DFT results

According to SevenNet-l3i5 (machine-learned potential), CuTe (P63/mmc) (at 2.5 GPa) has a cell volume per atom of 24.6 Å3/atom. Experiment gives CuTe (Pmmn) at ambient pressure a volume of 22.45 Å³/atom (diffraction).
At the PET-OMat-S (machine-learned potential) level, orthorhombic Co3 La2 (Cmce, no. 64) (ε<sub>biax</sub> = -1% in the (001) plane) shows a cell volume per atom of 18.9 Å3/atom. Experiment gives unstrained Co3 La2 (Cmce) a volume of 19.59 Å³/atom (diffraction).
At the PBE+U level, triclinic Ge5 Mn3 Na2 O14 (P-1, no. 2) shows a cell volume per atom of 14.0 Å3/atom.
According to PET-OMat-S (machine-learned potential), monoclinic B5 In1 P6 (Cm, no. 8) (remark: without LO-TO splitting) has a highest Γ-point phonon frequency of 777 1/cm.